Calculated properties

According to GGA-PBEsol, Ag3Cu3Al2 in R-3m (-1.2% biaxial strain in the (0001) plane) (remark: doubtful: the k-mesh, or the interpolation on it, may be too coarse) has a density of states within about 0.2 eV of the Fermi level of 0.275 states/eV per atom.
According to r²SCAN, Ge4ScBi3Te10 in Pm (+0.75% biaxial strain in the (001) plane) has a mean in-plane stress, positive in tension of 0.684 GPa.
In the lab, RuAs2 (Pnnm) shows a band gap of 0.69 eV (powder, temperature-dependent resistivity). According to HSE06@PBE, marcasite-type RuAs2 has a calculated band gap of 0.9 eV.
Experiment gives unstrained MgF2 (P42/mnm) a highest zone-centre phonon of 515 cm⁻¹ (polarized Raman scattering at room temperature). According to PET-OMAD-S+D3(BJ) (machine-learned potential), rutile MgF2 in P42/mnm (-3.6% biaxial (001) strain at constant perpendicular cell length) (remark: without LO-TO splitting) has a top optical phonon of 581 cm⁻¹.
At the rev-vdW-DF2 level, AlBN2 in Pm (+2.4% biaxial (001) strain at constant perpendicular cell length) shows a mean distance to the nearest neighbour of 1.551 Å, a shortest distance from B to its first shell of neighbours of 1.381 Å and a longest distance from B to its first shell of neighbours of 1.381 Å.
At the GGA-PBEsol level, Nb3Ga2 in P4/mbm (lattice parameters set to Zr3Ga2 values) shows a density of states within about 0.2 eV of the Fermi level of 0.479 states/eV per atom.
According to SevenNet-l3i5 (machine-learned potential), CsKSn2Cl6 in P4/mmm has a bulk modulus of 22 GPa.
At the PET-MAD-S 1.6 (machine-learned potential) level, BaIn4Si3 in P4/mmm (remark: doubtful: it relaxed to a cell whose proportions differ from the given one's by over 8%) shows an elastic constant C11 of 57.58 GPa, an elastic constant C12 of 39.05 GPa, an elastic constant C13 of 28.33 GPa, an elastic constant C33 of 86.80 GPa and an elastic constant C44 of -16.37 GPa.
According to GGA-PBE, HfZr2WC4 in Cm (+1% uniaxial strain along [001]) has a density of states within about 0.2 eV of the Fermi level of 0.294 states/eV per atom.
At the GLLB-SC level, Cs2PbSnBr6 in P4/m (under 4 GPa) shows a calculated smallest direct gap of 0.897 eV.
At the r²SCAN level, WMoO6 in Amm2 (-1.5% strain applied along the [010] axis) shows an energy relative to the unstrained cell of 1.416 meV/atom and a uniaxial stress, positive in tension of -1.909 GPa.
According to PW91, LaPt4In in F-43m (+0.5% biaxial strain in the (001) plane) has a density of states within about 0.2 eV of the Fermi level of 0.457 states/eV per atom.
Experiment gives MgTe (P63mc) a volume of 33.00 Å³/atom (diffraction). According to LDA, MgTe in P63/mmc has a volume of 31 Å³ per atom.
According to MACE-MPA-0 (machine-learned potential), NiAl5 in R-3c has a volume of 15 Å³ per atom.
At the LDA level, Co3RuSi4 in R3 shows a net moment of 0.0 μB per atom.
According to GGA-PBE, MgCdZn2Se4 in Pm has a mean distance from the Se site to its 4 nearest neighbours of 2.563 Å.
According to HSE06@PBE, defect chalcopyrite CdGa2Te4 in I-4 has a calculated smallest direct gap of 1.855 eV.
According to LDA, Pt5Ni3 in Cmm2 ((100) plane strained biaxially by +1%) has a net moment of 0.4 μB per atom.
Measurements on unstrained InAs (F-43m) find a volume of 27.79 Å³/atom (diffraction). According to SevenNet-l3i5 (machine-learned potential), zinc-blende InAs in F-43m (+1% biaxial strain in the (110) plane) has a volume of 30 Å³ per atom.
At the PET-OMAD-S (machine-learned potential) level, Ge3Si in P-3m1 ((11-20) plane strained biaxially by +2%) shows a volume of 23 Å³ per atom.
According to PET-OMat-S (machine-learned potential), Cu2AlGaO4 in Imm2 ((001) plane strained biaxially by +1%) has an energy relative to the unstrained cell of 2.674 meV/atom and a mean in-plane stress, positive in tension of 3.834 GPa.
At the GGA-PBEsol level, LiCuH2 in P4/mmm shows a density of states within about 0.2 eV of the Fermi level of 0.119 states/eV per atom.
At the LDA level, Ti2ZrS3Se3 in P3m1 (+4.5% strain applied along the [1-100] axis) shows a volume of 20 Å³ per atom.
Measurements on unstrained MnTe (NiAs type, P63/mmc) find an ordered moment of 5 μB (for Mn). According to SCAN, α-MnTe in P63/mmc ((0001) plane strained biaxially by +1.6%) has a largest spin moment on one atom of 4.154 μB.